Crystal, Space group, System, Functional, Remark, Theoretical smallest direct gap [eV], experimental value
wurtzite GaN, -, "(10-10) slab, 11.2 Å thin film", GLLB-SC, -, 2.847, bulk GaN (P63mc): band gap 3.4 eV (bulk)
Na2ClF, P4/mmm, "(110) slab, 13.3 Å thin film", GGA-PBE, -, 4.984, -
MgZnSe2, R3m, -, HSE06, -, 2.774, -
Mg3SSe2, P3m1, -, r²SCAN, -, 3.373, -
WMoSe4, Cc, "2D sheet, 2-layer", HSE06@PBE, -, 1.912, "bulk WMoSe4 (alloy, P63/mmc): smallest direct gap 1.56 eV (optical absorption at room temperature)"
KLaHf2O6, Imm2, "(100) surface, 8.8 Å film", r²SCAN, "doubtful: the cells may differ in a second way, such as a distortion that only some of them made, so their differences needn't come from the stated change", 4.161, -
ε-InSe, -, "2D sheet, 3-layer", LDA, -, 0.672, "InSe (P-6m2): optical gap 1.9 eV (film, 2 layers, 300 K, photoluminescence)"
Pb5SnO6, Pm, "2D sheet, 2-layer", PBE0@PBE, -, 3.325, -
6R-PbI2, R-3m, "sheet, 3 layers", HSE06@PBE, -, 2.983, "PbI2 (P63mc): optical gap 2.58 eV (nanostructure, 3 layers, 3 nm, 4 K, exciton photoluminescence peak wavelength)"
rock-salt CdS, Fm-3m, "(001) slab, 13.6 Å thin film", HSE06, -, 2.429, "bulk CdS (hexagonal, P63mc): band gap 2.42 eV"
A-type Lu2O3, -, "(0001) slab, 17.2 Å thin film", GGA-PBEsol, -, 3.658, bulk Lu2O3 (Ia-3): band gap 5.79 eV (optical spectra)
ScZnInO4, R3m, "(11-20) surface, 8.5 Å film", HSE06, -, 3.437, -
GeSiO4, C222_1, -, GGA-PBE, -, 4.347, -
α-Li3N, -, "(10-10) slab, 12.5 Å thin film", HSE06@PBE, -, 2.097, -
CaZn2Sb2, P-3m1, "(10-11) slab, 6.9 Å thin film", GGA-PBE, -, 0.813, "bulk CaZn2Sb2 (P-3m1): band gap 0.26 eV (polycrystal, thermal gap from the Seebeck maximum)"
anatase TiO2, I4_1/amd, "(110) slab, 8.0 Å thin film", GGA-PBEsol, -, 2.585, "bulk TiO2 (anatase, I41/amd): smallest direct gap 3.5 eV"
PbTe, -, "(010) film, about 8 Å thick, with S for the outermost Te", HSEsol, -, 1.074, -
PtPdSe2S2, Pc, "2D sheet, 1L nanosheet", HSE06@PBE, -, 2.029, -
ScN, -, "(001) slab, approximately 14 Å thick, with Al on the outermost Sc sites", GGA-PBE, -, 0.248, -
InAl2Sb3, Imm2, "(010) surface, 13.5 Å film", HSE06@PBE, -, 1.688, -
SnSi5, Imm2, "(010) slab, H-passivated thin film, t = 5.9 Å", HSE06@PBE, -, 1.796, -
BeZn2S2Se, Imm2, "(010) slab, 16.7 Å thin film", PBE0@PBE, -, 4.423, -
AlInO3, P6_3/mmc, "(10-10) slab, 8.5 Å thin film", GGA-PBEsol, -, 1.559, -
anatase HfO2, -, "(001) slab, 7.9 Å thin film", HSE06, -, 5.352, bulk HfO2 (phase not stated): smallest direct gap 5.9 eV
chalcopyrite ZnGeP2, -, "(110) slab, 5.8 Å thin film", HSE06@PBE, -, 0.993, "bulk ZnGeP2 (chalcopyrite, I-42d): smallest direct gap 2.37 eV (300 K, A transition, pseudodirect material)"
SnMgO2, Aem2, -, GLLB-SC, -, 2.915, -
CdTeMoO6, P-421m, "sheet, 1 layer", PBE+D3(BJ), -, 3.300, "bulk CdTeMoO6 (tetragonal, P-421m): band gap 3.59 eV"
α-quartz SiO2, -, -, GGA-PBEsol, -, 6.013, "SiO2 (P42/mnm): optical gap 8.75 eV (single crystal, 290 K, optical absorption threshold)"
InGaAlAs3, Imm2, "(010) slab, 8.2 Å thin film", GGA-PBE, -, 1.226, -
SnSi4C3Ge2, I-4m2, "(100) slab, 3.5 Å thin film", GGA-PBEsol, -, 0.169, -
CaZnBiF, P4/nmm, -, HSE06@PBE, -, 0.705, -
GaAlAs2, P3m1, "(11-20) slab, 8.0 Å thin film", HSE06, -, 2.346, -